[DFT-LDA] rock-salt CHf(1 1 0) (Fm-3m, cubic), 9.7 Å thick film: workfunction = 3.83 eV; vs measured: CHf (Fm-3m): work function 3.47 eV (298 K)
[DFT (PBEsol)] C49 Si2Zr(0 0 1), 11.0 Å thick film: workfunction = 4.30 eV; vs measured: Si2Zr (Cmcm): work function 4.1 eV
[DFT (PBEsol)] tetragonal Si2W(0 0 1), 15.7 Å thick film: workfunction = 4.56 eV; vs measured: Si2W (I4/mmm): work function 4.7 eV (approximate mid-value of reported values)
[DFT (PBEsol)] S2Zr, point defect Va_Zr^0 in a sheet, 36-atom simulation cell, biaxially strained in-plane by -0.75% (remark: doubtful): workfunction = 6.55 eV
[rev-vdW-DF2] graphite (C) (P63/mmc, hexagonal), free-standing 2D crystal, 1-layer (remark: doubtful): workfunction = 4.40 eV; vs measured: C (monolayer graphene, P63/mmc): work function 4.52 eV (monolayer, scanning Kelvin probe force microscopy)
[WC] NiAs-type CrSb(10-10), 10.3 Å thick film: workfunction = 4.78 eV
[revPBE] HfNi2Si2 (I4/mmm), (100) surface, 7.5 Å film: workfunction = 4.32 eV
[r2SCAN meta-GGA] WNbTe4, neutral Nb-on-Te antisite (next to 2 Nb and 1 W) in a sheet, 36-atom cell (remark: doubtful): workfunction = 5.07 eV